Computed values

| Formula | Functional | Unit-cell edge length a [Å] | c [Å] | observed |
|---|---|---|---|---|
| L10 PtZn | RPBE | 2.899 | 3.560 | a = 2.864, c = 3.51 Å (diffraction) |